When CSi2O6 in #5 is calculated with MACE-MPA-0 (machine-learned potential), the Voigt–Reuss–Hill shear modulus is 68.37 GPa, the modulus of elasticity (Hill average) is 163.5 GPa, the VRH Poisson's ratio is 0.196, the longitudinal wave velocity of the polycrystalline aggregate is 8.000 km/s, the speed of sound (shear waves, polycrystal) is 4.920 km/s and the θD^el is 732.9 K. We ran MACE-MPA-0 (machine-learned potential) on L12 FePt3 in Pm-3m (remark: not the ground state) and found that its Voigt–Reuss–Hill shear modulus is 99.54 GPa, its modulus of elasticity (Hill average) is 263.3 GPa, its c11 is 346.9 GPa, its c12 is 198.1 GPa, its c44 is 121.0 GPa and its VRH Poisson's ratio is 0.323. We ran PET-OMat-S (machine-learned potential) on LaInN2 in P4/mmm and found that its Voigt–Reuss–Hill shear modulus is 58.48 GPa, its modulus of elasticity (Hill average) is 150.4 GPa, its c11 is 193.6 GPa, its c12 is 57.48 GPa, its c13 is 91.08 GPa and its c33 is 189.0 GPa. We ran MACE-MPA-0 (machine-learned potential) on GeV4C4Sn in #156 and found that its Voigt–Reuss–Hill shear modulus is 30.72 GPa, its modulus of elasticity (Hill average) is 85.56 GPa, its c11 is 200.2 GPa, its c12 is 152.8 GPa, its c13 is 87.15 GPa and its c33 is 169.2 GPa. When zinc-blende CdS in #216 is calculated with PET-OMat-S+D3(BJ) (machine-learned potential), the Voigt–Reuss–Hill shear modulus is 16.98 GPa, the modulus of elasticity (Hill average) is 46.39 GPa, the c11 is 70.25 GPa, the c12 is 51.46 GPa, the c44 is 25.23 GPa and the VRH Poisson's ratio is 0.366. Experimentally, CdS (P63mc) has a Poisson's ratio of 0.364 (isotropic average of measured elastic constants). Experimentally, CdS (hexagonal, P63mc) has a shear modulus of 15 GPa (293 K, polycrystal average from single-crystal data) and a Young's modulus of 42 GPa (293 K, polycrystal average from single-crystal data). When LaGe2TaO8 in #119 is calculated with MACE-MPA-0 (machine-learned potential), the Voigt–Reuss–Hill shear modulus is 63.75 GPa, the modulus of elasticity (Hill average) is 170.0 GPa, the c11 is 280.3 GPa, the c12 is 59.50 GPa, the c13 is 127.2 GPa and the c33 is 395.7 GPa. We ran SevenNet-0 (machine-learned potential) on ScAlO3 in #148 and found that its Voigt–Reuss–Hill shear modulus is 92.24 GPa, its modulus of elasticity (Hill average) is 238.7 GPa, its c11 is 329.9 GPa, its c12 is 148.7 GPa, its c13 is 117.4 GPa and its c33 is 315.8 GPa. As measured, ScAlO3 (perovskite, Pnma) has a shear modulus of 140 GPa (isotropic aggregate). We ran MACE-MPA-0 (machine-learned potential) on ScLuTa2O8 in #3 and found that its Voigt–Reuss–Hill shear modulus is 64.02 GPa, its modulus of elasticity (Hill average) is 169.3 GPa, its VRH Poisson's ratio is 0.322, its longitudinal wave velocity of the polycrystalline aggregate is 5.534 km/s, its speed of sound (shear waves, polycrystal) is 2.835 km/s and its θD^el is 409.2 K. When In2Al2PSb3 in #25 is calculated with MACE-MPA-0+D3(BJ) (machine-learned potential), the Voigt–Reuss–Hill shear modulus is 21.87 GPa, the modulus of elasticity (Hill average) is 58.15 GPa, the VRH Poisson's ratio is 0.330, the empirical Vickers hardness estimate is 3.302 GPa, the longitudinal wave velocity of the polycrystalline aggregate is 4.206 km/s and the speed of sound (shear waves, polycrystal) is 2.121 km/s. When Hf2ZrV2O10 in R3m is calculated with PET-OMat-S (machine-learned potential), the Voigt–Reuss–Hill shear modulus is 117.9 GPa, the modulus of elasticity (Hill average) is 305.0 GPa, the c11 is 400.2 GPa, the c12 is 142.2 GPa, the c13 is 198.9 GPa and the c33 is 330.2 GPa. We ran PBEsol on Al3BiAsSb in P3m1 and found that its Voigt–Reuss–Hill shear modulus is 27.89 GPa, its modulus of elasticity (Hill average) is 71.32 GPa, its c11 is 94.69 GPa, its c12 is 35.89 GPa, its c13 is 29.11 GPa and its c33 is 106.0 GPa. When rock-salt EuTe is calculated with MACE-MPA-0 (machine-learned potential), the Voigt–Reuss–Hill shear modulus is 24.42 GPa, the modulus of elasticity (Hill average) is 60.53 GPa, the c11 is 94.81 GPa, the c12 is 10.67 GPa, the c44 is 16.68 GPa and the VRH Poisson's ratio is 0.239. Experimentally, it has a C11 of 93.6 GPa (77.6 K), a C12 of 6.7 GPa (77.6 K) and a C44 of 16.3 GPa (77.6 K). When In4SbAs3 in #215 is calculated with MACE-MPA-0 (machine-learned potential), the Voigt–Reuss–Hill shear modulus is 18.61 GPa, the modulus of elasticity (Hill average) is 49.38 GPa, the c11 is 61.38 GPa, the c12 is 40.54 GPa, the c44 is 27.43 GPa and the VRH Poisson's ratio is 0.327. When Ag2TaNbO6 in #148 is calculated with SevenNet-l3i5 (machine-learned potential), the Voigt–Reuss–Hill shear modulus is 60.23 GPa, the modulus of elasticity (Hill average) is 161.4 GPa, the c11 is 255.0 GPa, the c12 is 113.7 GPa, the c13 is 133.0 GPa and the c33 is 237.9 GPa. We ran PET-MAD-S 1.6 (machine-learned potential) on CaPb3Se2S2 in #123 and found that its Voigt–Reuss–Hill shear modulus is 28.60 GPa, its modulus of elasticity (Hill average) is 73.06 GPa, its c11 is 126.2 GPa, its c12 is 19.12 GPa, its c13 is 18.94 GPa and its c33 is 125.3 GPa. When zinc-blende SiGe is calculated with GFN1-xTB (tight binding), the Voigt–Reuss–Hill shear modulus is 39.08 GPa, the modulus of elasticity (Hill average) is 100.1 GPa, the c11 is 114.3 GPa, the c12 is 57.34 GPa and the c44 is 48.28 GPa.